DFT results

As measured, unstrained LaScO3 (Pnma) has a band gap of 6.0 eV (onset of optical conductivity). With DFT-HSE06, we obtain for orthorhombic LaScO3 (Pnma) (+1.5% uniaxial strain along [001]) a calculated smallest valence-to-conduction band gap at the same k-point of 5.809 eV.
Calculations on WMoTe4 (P-6m2) (at 4 GPa) with DFT-HSE06 yield a calculated smallest valence-to-conduction band gap at the same k-point of 1.391 eV.
As measured, unstrained TiO2 (anatase, I41/amd) has a smallest direct gap of 3.98 eV (experiment quoted from earlier work). Calculations on TiO2 (Pnma) (+0.75% shear strain between [100] and [001]) with DFT-HSE06 yield a calculated smallest valence-to-conduction band gap at the same k-point of 4.954 eV.
With DFT-PBEsol, we obtain for Mg3Hg3S5Se (P3m1) (remark: doubtful: the gap is so narrow that the bands may be crossed or inverted) a calculated smallest valence-to-conduction band gap at the same k-point of 0.129 eV.
With PBE0@PBE, we obtain for ordered In$_{0.75}$Al$_{0.25}$As (Pmm2, No. 25) a calculated smallest valence-to-conduction band gap at the same k-point of 1.456 eV.
With DFT-PBEsol, we obtain for HfPbSr$_{2}$O$_{6}$ (P4/mmm, No. 123) (at 8 GPa) a calculated smallest valence-to-conduction band gap at the same k-point of 1.486 eV.
With GW (G0W0@LDA), we obtain for ordered Sc$_{0.5}$Al$_{0.5}$N (P4/mmm, No. 123) (-2.4% biaxial strain in the (100) plane) a calculated smallest valence-to-conduction band gap at the same k-point of 1.431 eV.
With DFT (LDA), we obtain for TiBi$_{2}$PbO$_{6}$ (R32, No. 155) (at 6 GPa) a calculated smallest valence-to-conduction band gap at the same k-point of 0.752 eV.
With HSEsol, we obtain for Li$_{4}$GeSiTe$_{6}$ (Cm, No. 8) a calculated smallest valence-to-conduction band gap at the same k-point of 1.698 eV.
Calculations on ZnGeTi$_{2}$O$_{6}$ (R3, No. 146) (-3% biaxial strain in the (0001) plane) with DFT-PBE yield a calculated smallest valence-to-conduction band gap at the same k-point of 1.762 eV.
Calculations on Sr2TiSnO6 (P4/mmm) with SCAN yield a calculated smallest valence-to-conduction band gap at the same k-point of 2.806 eV.
Calculations on HfZrTi2O8 (P422) (-4.5% uniaxial strain along [110], other dimensions held) with DFT-HSE06 yield a calculated smallest valence-to-conduction band gap at the same k-point of 4.662 eV.
With DFT-r2SCAN, we obtain for AgLiF$_{2}$ (I$\bar{4}$2d, No. 122) a calculated smallest valence-to-conduction band gap at the same k-point of 1.798 eV.
Calculations on ZrMg$_{4}$SiO$_{8}$ (C2/m, No. 12) with HSE06@PBE yield a calculated smallest valence-to-conduction band gap at the same k-point of 5.033 eV.
Calculations on Ti2Si2N4SO (Cm) (-1.5% biaxial strain in the (001) plane) with DFT-PBE yield a calculated smallest valence-to-conduction band gap at the same k-point of 2.112 eV.
With HSE06@PBE, we obtain for an isolated sheet of GeTe a calculated smallest valence-to-conduction band gap at the same k-point of 1.029 eV.
When CsCl (Pm-3m) is measured, the band gap is 8.3 eV. Calculations on rock-salt CsCl (Fm$\bar{3}$m, No. 225) with PW91 yield a calculated smallest valence-to-conduction band gap at the same k-point of 5.135 eV.
With DFT-PBEsol, we obtain for TiZr$_{2}$HfO$_{8}$ (Cm, No. 8) a calculated smallest valence-to-conduction band gap at the same k-point of 3.066 eV.
With DFT-PBE, we obtain for Pb$_{2}$GeSe$_{3}$ (P$\bar{3}$m1, No. 164) (remark: doubtful: the gap is so narrow that the bands may be crossed or inverted) a calculated smallest valence-to-conduction band gap at the same k-point of 0.066 eV.
With PBE0, we obtain for HfCdSi$_{2}$O$_{7}$ (C2, No. 5) a calculated smallest valence-to-conduction band gap at the same k-point of 6.231 eV.
With DFT-PBEsol, we obtain for Hf3ZrS8 (P-4m2) a calculated smallest valence-to-conduction band gap at the same k-point of 0.611 eV.
With GW (G0W0@PBEsol), we obtain for 2H delafossite AlCuO$_{2}$ (at 15 GPa) a calculated smallest valence-to-conduction band gap at the same k-point of 3.422 eV.
Calculations on an isolated sheet of PtHfSe$_{2}$Te$_{2}$ with DFT-PBEsol (remark: doubtful: the gap is so narrow that the bands may be crossed or inverted) yield a calculated smallest valence-to-conduction band gap at the same k-point of 0.618 eV.
Calculations on Hf$_{2}$SrBaO$_{6}$ (P4/mmm, No. 123) with HSE06@PBE yield a calculated smallest valence-to-conduction band gap at the same k-point of 5.688 eV.
With HSE06@PBE, we obtain for NbTaO$_{5}$ (P2$_{1}$/m, No. 11) (at 8 GPa) a calculated smallest valence-to-conduction band gap at the same k-point of 4.623 eV.
Calculations on Al$_{2}$GeSiO$_{7}$ (Cm, No. 8) with DFT-PBEsol yield a calculated smallest valence-to-conduction band gap at the same k-point of 3.456 eV.
With DFT-HSE06, we obtain for ordered Mg$_{0.75}$Cd$_{0.25}$O (Pm$\bar{3}$m, No. 221) a calculated smallest valence-to-conduction band gap at the same k-point of 4.488 eV.
Experimentally, SnPbO3 (Fd-3m) has a band gap of 2.8 eV (powder, UV-vis diffuse reflectance). Calculations on SnPbO$_{3}$ (R32, No. 155) with revPBE yield a calculated smallest valence-to-conduction band gap at the same k-point of 1.227 eV.
Calculations on CaY2SnS6 (P-6m2) with DFT-PBE (remark: doubtful: the gap is so narrow that the bands may be crossed or inverted) yield a calculated smallest valence-to-conduction band gap at the same k-point of 0.100 eV.
Calculations on BaPbZr2O6 (Cmcm) with HSE06@PBE yield a calculated smallest valence-to-conduction band gap at the same k-point of 4.685 eV.
With DFT-PBEsol, we obtain for SnHfSi$_{2}$O$_{8}$ (Pm, No. 6) (on the lattice of SnGeSi2O8) a calculated smallest valence-to-conduction band gap at the same k-point of 2.526 eV.
With DFT-HSE06, we obtain for Na$_{2}$Ge$_{2}$Se$_{5}$ (Cmcm, No. 63) (-1.6% uniaxial strain along [010]) a calculated smallest valence-to-conduction band gap at the same k-point of 2.668 eV.